DFT results

- Al2PSb [R3m]: DFT-PBEsol computed VBM–CBM gap 0.3 eV
- Nb2CN [P-6m2], Si_C, site fraction 1/8: DFT-PBEsol substitution energy 3.8 eV
- Ag3TiF7 [R3m], H_i^0, supercell of 33 atoms: DFT-HSE06 computed largest eigenvalue gap in the neighborhood of the Fermi level 2.905 eV, computed E_LUMO − E_HOMO 0.000 eV
- (100)-oriented LaCuRhGe2 surface [I-4m2], 8.4 Å thick layer: N12 vacuum work function 3.3 eV
- double perovskite Ca2NiWO6, Mn_Ni, site fraction 1/4: DFT-PBEsol substitution energy -1.5 eV
- Y2Sc2O [P4/mmm], V_Sc^0 (12-fold site), supercell of 30 atoms: DFT-HSE06 mean density of states in a window of roughly ±0.4 eV centred on E_F 0.822 states/eV per atom
- Cd2GeAs4 [Pnma]: DFT-HSE06 (remark: doubtful: it includes the strain energy of another functional's geometry) formation energy from the elements -0.2 eV atom⁻¹
- AlIn2GaSe2S2 [Cm]: DFT (LDA) (remark: doubtful: it relaxed to a cell whose proportions differ from the given one's by over 8%) average electron effective mass 0.25 m0
- Sc3TiN4 [Pm-3m]: DFT-PBEsol Poisson's ratio from the Hill-averaged bulk and shear moduli 0.189
- RhBiS [P2_13]: DFT-HSE06 formation energy from the elements -0.6 eV atom⁻¹
- (100)-oriented In6P5As surface [C2], 18.8 Å thick layer: DFT-HSE06 γ_surf 0.7 J/m²
- InAlN2 [Pmm2], Sc_In (site 1 of 2), site fraction 1/12: DFT-HSE06 (remark: doubtful: it includes the strain energy of another functional's geometry) substitution energy -3.9 eV
- Mg6ZnGa [C2/m], V_Mg^0 (next to 1 Ga, 10 Mg and 1 Zn), 32-atom cell, chemical potentials of the pure elements: DFT-PBEsol formation enthalpy 0.6 eV
- BaSbO3 [C2/m]: DFT-HSE06 computed VBM–CBM gap 1.4 eV [experiment: BaSbO3 (breathing-distorted cubic perovskite, Fm-3m): smallest direct gap 2.54 eV (powder, 300 K, diffuse reflectance spectroscopy)]
- BaSr3Pd [I4mm], Ba_i^0, 25-atom cell, chemical potentials of the pure elements: DFT-r2SCAN formation enthalpy 1.6 eV
- HfTiMoSi6 [P2]: r2SCAN+SOC mean density of states in a window of roughly ±0.4 eV centred on E_F 0.270 states/eV per atom
- (010)-oriented ScHf2Zr3N6 surface [C2/m], 9.6 Å thick layer: DFT-r2SCAN computed VBM–CBM gap 0.0 eV
- Co2AlGe2, (0001) thin film, ≈9-Å-thick layer, indices in the ordered crystal's lattice basis: DFT-r2SCAN vacuum work function 4.8 eV
- PrTlMo2O8 [P4/nnc]: DFT-HSE06 (remark: doubtful) computed largest eigenvalue gap in the neighborhood of the Fermi level 3.395 eV, computed E_LUMO − E_HOMO 3.395 eV
- Sc5Si3 [P63/mcm], Ti substituting for Sc (8-fold site), 1 in 30: PET-MAD-S 1.6 (machine-learned potential) substitution energy 0.3 eV
- PtSSe [P-3m1], In_Pt, site fraction 1/8: rSCAN (remark: doubtful: it includes the strain energy of another functional's geometry) substitution energy 0.2 eV
- (100)-oriented LiSrBi surface [Pnma], 16.2 Å thick layer: HSEsol (remark: doubtful: the cells may differ in a second way, such as a distortion that only some of them made, so their differences needn't come from the stated change) computed lowest direct bandgap 0.912 eV
- (100)-oriented BaPdSi3 surface [I4mm], 4.4 Å thick layer: PBEsol+DMFT maximum dynamically screened moment of a d shell in the paramagnetic state 0.000 μB, largest instantaneous d-shell moment m_inst 0.703 μB, ratio of the quasiparticle effective mass to the band mass 1.004
- Hf2Ti2C3N [R-3m], neutral N vacancy, 32-atom cell: DFT-r2SCAN mean density of states in a window of roughly ±0.4 eV centred on E_F 0.227 states/eV per atom